Simulation summary

## fcc Ag
PW91 results
volume: 17.8 Å³/atom
lab value: volume = 16.87 Å³/atom (diffraction)